First-principles data

1. NiAs-type CoS [P63/mmc]: MACE-MPA-0 (machine-learned potential) mean atomic volume 12 Å³/atom; vs experiment: volume = 12.66 Å³/atom (diffraction)
2. Hf<sub>3</sub>C<sub>2</sub>N [C2/m], (010) plane strained biaxially by +1.5%: PBE N(E) within ~0.4 eV of E<sub>F</sub> 0.198 states/eV per atom
3. SnSSe, two-dimensional (2D) nanosheet: LDA directionally averaged hole effective mass (harmonic mean) 0.475 m_e
4. fluorite IrO2 [Fm-3m]: PBEsol ρ 12.63 g/cm³; vs experiment: IrO2 (P42/mnm): density = 11.7 g/cm³
5. Ti<sub>2</sub>TaCo<sub>6</sub>Al<sub>3</sub> [Pmm2]: optB86b-vdW net spin moment 0.0 μ_B/atom
6. GeSn4C5 [R3m]: optB88-vdW N(E) within ~0.2 eV of E<sub>F</sub> 0.352 states/eV per atom
7. Zn<sub>4</sub>ZrSb<sub>2</sub>As<sub>2</sub> [P4/mmm], (001) plane strained biaxially by -3%: PBEsol (remark: doubtful) energy difference ΔE with respect to the unstrained lattice 16.73 meV/atom
8. CdHg<sub>2</sub>Zn<sub>3</sub>S<sub>6</sub> [Cm]: SevenNet-l3i5+D3(BJ) (machine-learned potential) B<sub>0</sub> 64 GPa
9. WZrS<sub>2</sub>Te<sub>2</sub> [P-6m2]: LDA heat of formation -0.7 eV/atom
10. hexagonal LiO, (0001) plane strained biaxially by -1.5%: r²SCAN calculated electronic band gap 2.8 eV; vs experiment: unstrained LiO (P63/mmc): optical gap = 3.0 eV (powder, 295 K, UV/Vis diffuse reflectance)
11. TaNbO<sub>5</sub> [Pm], -1% strain applied along the [001] axis: PBEsol directionally averaged hole effective mass (harmonic mean) 1.855 m_e
12. GeS, sheet, +1% biaxial strain in its plane: PBEsol ionisation energy 4.7 eV